WC run on SrMg₄Sc in F4̄3m finished: volume = 26.3 Å³ per atom
DFT-r2SCAN run on YAlSi in P6̄m2 finished: volume = 20.1 Å³ per atom; vs experimental value: YAlSi (Cmcm): volume = 19.57 Å³/atom (diffraction)